DFT results

GaAlO$_3$ (space group R$\bar{3}$, #148), -1.5% biaxial strain in the (0001) plane by GGA-PBEsol => m$_e$* 0.33 m_e
ilmenite-type ZnSnO3 (space group R-3), +1% biaxial strain in the (0001) plane by HSE => theoretical smallest direct gap 3.203 eV; vs experiment: unstrained ZnSnO3 (R-3): band gap = 3.7 eV (powder, optical absorption)
Co$_9$NbTaTi (space group Amm2, #38), -2% uniaxial strain along [100] by SevenNet-0 (machine-learned potential) => energy relative to the unstrained structure 1.261 meV/atom, uniaxial stress (+ tensile, − compressive) -1.600 GPa
Al$_4$ScYN$_6$ (space group Cm, #8) by GGA-PBE => theoretical smallest direct gap 1.706 eV